Simulation summary

ordered Ga0.25Al0.75N [Cm] by HSE06 => calculated band gap 4.92 eV; vs measured: Ga0.25Al0.75N (alloy, P63mc): band gap = 5.2 eV (film, doped, 295 K, photoluminescence)
BaMgC [P4/nmm] by r2SCAN (remark: the magnetic order is undecided) => largest atomic moment 0.27 μB, magnetisation 0.08 T, size of the spin polarisation at Fermi level 43 %, lead of parallel spins over the best other order 3 meV per magnetic atom
L12 Pt3Ga [Pm-3m] by r2SCAN => bulk modulus 241 GPa
CePt3 [Pm-3m] by PBEsol => bulk modulus 200 GPa
ordered FeGa0.5Al0.5B [Pmm2] by r2SCAN => volume 10.7 Å³/atom
LiTa2N3 [Pmmn] by r2SCAN => density 11.26 g/cm³, energy above competing phases -3 meV/atom, cohesive energy 6.66 eV/atom, states at Fermi level 0.02 per eV per atom
Ca3Cu2O4Cl2 [I4/mmm] by r²SCAN+rVV10 => largest atomic moment 0.49 μB, magnetisation 0.00 T, lead of parallel spins over the best other order -62 meV per magnetic atom
Fe3Co4Al [R-3m] by r²SCAN, from the Fermi surface => mean plasma frequency 5.83 eV
TlCO3 [R-3] by r²SCAN+rVV10 => net moment 0.00 μB/atom
TaWSi4 [P6_422] by r2SCAN => mean energy of a set of vacancies 1.58 eV
Ni4Ga4Sn [P4/nmm] by r2SCAN => density 8.64 g/cm³, energy above competing phases 77 meV/atom, cohesive energy 3.99 eV/atom, states at Fermi level 0.38 per eV per atom
Ni3SeS [R3] by PBEsol => bulk modulus 136 GPa
Cd4ZnBe3S8 [Pc], (100) surface by r²SCAN+rVV10 => surface energy 0.63 J/m2
Y4PoTe5 [F222] by r²SCAN+rVV10 => shear modulus 23 GPa, Young's modulus 56 GPa
Na3AgAl4O8 [P-4], (100)-oriented surface by r2SCAN => surface energy 1.57 J/m2
Ti3W3Be4Si2 [Amm2], (304)-oriented surface by r2SCAN => surface energy 3.11 J/m2